Computed values

MnP-type nickel monosilicide | revTPSS | V/N 11.7 A^3/atom [measured: volume 12.15 Å³/atom (diffraction)]
Sr2NbO4 (Cmce), (010) surface | DFT-r2SCAN | vacuum work function 2.26 eV
Ge2SeS (Pmc21, no. 26), As_Se center | the study of a defect (r²SCAN+rVV10, against HSE06's band edges) | defect formation energy at mid-gap under the most favorable growth conditions 0.42 eV
alpha-zirconium (P63/mmc, no. 194), (11-21) surface plane | DFT-r2SCAN | surface energy γ 1.84 J/m2 [measured: Zr (α (hcp), P63/mmc): mean surface energy 1.9 J/m²]
ZrFeP (Pnma) | DFT-r2SCAN | shear elastic modulus 102 GPa | Young's modulus 252 GPa
cubic SrTaO3, (210) surface plane | DFT-r2SCAN | surface energy γ 1.17 J/m2
FeNb4V3Se20 (Pm, no. 6) | r²SCAN+rVV10 (remark: the magnetic order is undecided) | largest atomic magnetic moment 3.28 μB | magnetization 0.11 T | absolute DOS spin polarization at EF 42 % | E(lowest non-FM order) − E(FM) -67 meV per magnetic atom
BaSiO3 (R-3m), interstitial Ni | the study of a defect (r²SCAN, against HSE06's band edges) | defect formation energy at mid-gap under the most favorable growth conditions 3.99 eV
Ca3Ag2Cl8 (R-3m, no. 166) | PBEsol ΔSCF (remark: in a strongly distorted host) | Stokes shift of the Ce³⁺ emission 0.27 eV
4Hc-TaSe2 (P63mc) | r²SCAN+rVV10 | interlayer slip barrier per unit area 1.54 meV/Å² | interlayer slip barrier (harder-to-shear interface if there are two) 1.62 meV/Å²
AgCd2AlTe4 (I-42m, no. 121) | DD-r²SCANH with spin-orbit coupling | DD-r²SCANH Eg(min. direct) − Eg(fundamental) 0.00 eV
Bi5Pt2O12 (C2/m, no. 12) | DFT-r2SCAN (remark: with spin-orbit coupling) | energy relative to competing phases 59 meV/atom
CaIr2B2 (Fddd, no. 70), (101) surface plane | DFT-r2SCAN | vacuum work function 4.41 eV
Nb2Au3 (I4/mmm, no. 139) | DFT-r2SCAN | largest atomic magnetic moment 0.42 μB | magnetization 0.00 T | absolute DOS spin polarization at EF 0.00 % | E(lowest non-FM order) − E(FM) -26 meV per magnetic atom
HgCd2Te2S (Imm2, no. 44) | r²SCAN+rVV10 | V/N 31.3 A^3/atom
Fe11Si5 (Pm-3m), (110) surface | the study of adsorption in BEEF-vdW (on RPBE's structures) | BEEF-vdW ensemble spread of the H* binding energy 0.07 eV | BEEF-vdW ensemble spread of the S* binding energy 0.16 eV | BEEF-vdW error estimate for the adsorption energy of hydrogen relative to that of sulfur 0.13 eV